Zr2HfSiO8 in Cmmm
functional: PBE
atomic volume: 11.6 Å^3/atom

CdCo3N in Pm-3m
functional: SevenNet-0 (machine-learned potential)
atomic volume: 11.4 Å^3/atom
measured: volume = 11.34 Å³/atom (diffraction)

Pd2IrCo2Si5 in P4mm
functional: MACE-MPA-0 (machine-learned potential)
remark: doubtful: it relaxed to a cell whose proportions differ from the given one's by over 8%
atomic volume: 12.5 Å^3/atom

ordered Ga0.5Al0.5P in P-4m2
functional: PW91
atomic volume: 20.9 Å^3/atom

MoW6 in R-3, +4.5% biaxial strain in the (0001) plane
functional: r2SCAN
atomic volume: 16.9 Å^3/atom

hcp Ag in P6_3/mmc, -3% biaxial strain in the (0001) plane
functional: EAM (force field)
atomic volume: 16.6 Å^3/atom
measured: unstrained Ag (P63/mmc): volume = 17.81 Å³/atom (diffraction)

Cu2Pt in C2/m, +3% biaxial strain in the (001) plane
functional: PET-MAD-S 1.6 (machine-learned potential)
atomic volume: 13.4 Å^3/atom

Ga3AlO6 in R3, +1% biaxial strain in the (0001) plane
functional: PBE
atomic volume: 9.9 Å^3/atom

Mo2Se3Te in P3m1
functional: optB88-vdW
atomic volume: 22.8 Å^3/atom

half-Heusler PdMnSb
functional: PBE
atomic volume: 20.0 Å^3/atom
measured: volume = 20.16 Å³/atom (diffraction)

AlGaPAs in P3m1, +0.5% biaxial strain in the (0001) plane
functional: LDA
atomic volume: 21.3 Å^3/atom

Mo
functional: RPBE
atomic volume: 16.0 Å^3/atom
measured: volume = 15.58 Å³/atom (diffraction)

MoSSe in P-3m1
functional: PET-MAD-S 1.6+D3(BJ) (machine-learned potential)
atomic volume: 19.2 Å^3/atom

Pt4SSe4Te3 in Pm
functional: PBE+D3(BJ)
atomic volume: 21.1 Å^3/atom

Ru3CaSr2O9 in P4/mmm
functional: SevenNet-l3i5 (machine-learned potential)
atomic volume: 12.5 Å^3/atom

EuO in Fm-3m, -1% uniaxial strain along [111]
functional: LAK
atomic volume: 16.7 Å^3/atom
measured: unstrained EuO (Fm-3m): volume = 17.01 Å³/atom (diffraction)

Ge2SiC in P3m1
functional: PET-MAD-S 1.6 (machine-learned potential)
atomic volume: 16.4 Å^3/atom

Pd6PtFe in Cmcm
functional: PET-OMat-S (machine-learned potential)
atomic volume: 15.0 Å^3/atom

TiWO4 in Cmmm, at 4 GPa
functional: r2SCAN
atomic volume: 10.6 Å^3/atom

Ge in Ia-3, at 4 GPa
functional: SevenNet-0 (machine-learned potential)
atomic volume: 20.4 Å^3/atom
measured: Ge (Fd-3m) at ambient pressure: volume = 22.63 Å³/atom (298 K, diffraction)

NiSi2 in Fm-3m, +2% biaxial strain in the (110) plane
functional: PBEsol
atomic volume: 13.3 Å^3/atom
measured: unstrained NiSi2 (Fm-3m): volume = 13.17 Å³/atom (diffraction)

WNbS2Te2 in P3m1, -1% uniaxial strain along [1-100]
functional: PBE+D3(BJ)
atomic volume: 21.3 Å^3/atom

CdCl2 in R-3m, -2% uniaxial strain along [11-20]
functional: PET-OMat-S+D3(BJ) (machine-learned potential)
atomic volume: 25.0 Å^3/atom
measured: unstrained CdCl2 (R-3m): volume = 24.94 Å³/atom (diffraction)

Ni2GeSi in P21/m, at 7.5 GPa
functional: PBEsol
atomic volume: 12.0 Å^3/atom

TaRuSr2O6 in P4/mmm
functional: PBEsol
atomic volume: 12.6 Å^3/atom

ZnCd2MgS4 in P3m1, -1.2% uniaxial strain along [11-20]
functional: PBE
atomic volume: 24.0 Å^3/atom

ThSi in P6_3/mmc, started as wurtzite
functional: PBEsol
atomic volume: 32.5 Å^3/atom
measured: ThSi (Pnma): volume = 24.08 Å³/atom (diffraction)

wurtzite SnC
functional: PBEsol
atomic volume: 15.9 Å^3/atom

CdSiN2 in R3m, -0.5% biaxial strain in the (0001) plane
functional: LDA
atomic volume: 11.7 Å^3/atom

Mg10AlAs in Amm2
functional: PBEsol
atomic volume: 21.2 Å^3/atom

CoNiGeSi in P21, -0.5% biaxial strain in the (010) plane
functional: PBE
atomic volume: 11.9 Å^3/atom

TaTiSr2O6 in P4/mmm
functional: PBE
atomic volume: 12.9 Å^3/atom